Simulation summary

## LaY₂Ga₆ (space group R-3m)
SevenNet-0 (machine-learned potential) results
average volume per atom: 22.2 Å³/atom

## Cu₂Mn₂Ga₂Se₅S (space group P1)
PET-OMat-S (machine-learned potential) results
remark: not the ground state
average volume per atom: 22.8 Å³/atom

## Cs₂CdGeO₄ (space group I-4)
MACE-MPA-0 (machine-learned potential) results
average volume per atom: 20.6 Å³/atom

## W₄Te₃S₅ (space group Cm)
rVV10 results
average volume per atom: 21.7 Å³/atom

## MgPb₃Te₃Se (space group P1)
PBEsol results
average volume per atom: 30.2 Å³/atom

## BaCdO₂ (space group Pnma)
HSE06 results
average volume per atom: 17.0 Å³/atom
observed: volume 16.86 Å³/atom (diffraction)

## CoPtNi₂ (space group I-4m2)
PBEsol results
average volume per atom: 11.7 Å³/atom

## CrMo₃C₂ (space group Fmm2)
r2SCAN results
average volume per atom: 11.1 Å³/atom

## BaPd2Au4 (space group I4/mmm)
r2SCAN results
average volume per atom: 20.0 Å³/atom

## Ba₃FeRuZnO₉ (space group P3m1)
PBEsol results
remark: not the ground state
average volume per atom: 12.6 Å³/atom

## perovskite NaOsO₃
MACE-MPA-0 (machine-learned potential) results
average volume per atom: 11.1 Å³/atom

## ZrPdGe (space group Pnma)
r2SCAN results
average volume per atom: 17.1 Å³/atom